Calculated properties

compound	space group	case	functional	remark	result	experiment
Ti5Al2C3	R-3m	-	r2SCAN meta-GGA	-	unit-cell parameter a 3.064 Å; unit cell dimension c 48.49 Å	a = 3.064, c = 48.23 Å (powder, X-ray diffraction)
Ba2Ca3Ag2	C2/m	(001) surface, 8.8 Å film	r2SCAN meta-GGA	-	mean distance to the closest neighbouring atom 3.214 Å; slab thickness d between the centres of the outermost atoms 7.751 Å; closest atom–atom distance 3.077 Å	-
Ti-Ru-Zn compound Ti$_5$Ru$_4$Zn	No. 123	(101) face, 9.0 Å slab	PET-OMat-S (machine-learned potential)	-	γ$_{surf}$ 2.61 J/m^2	-
InCdSbS	No. 160	Ag$_\text{Cd}$, 1 out of 7	r2SCAN meta-GGA	doubtful	substitution energy 0.91 eV	-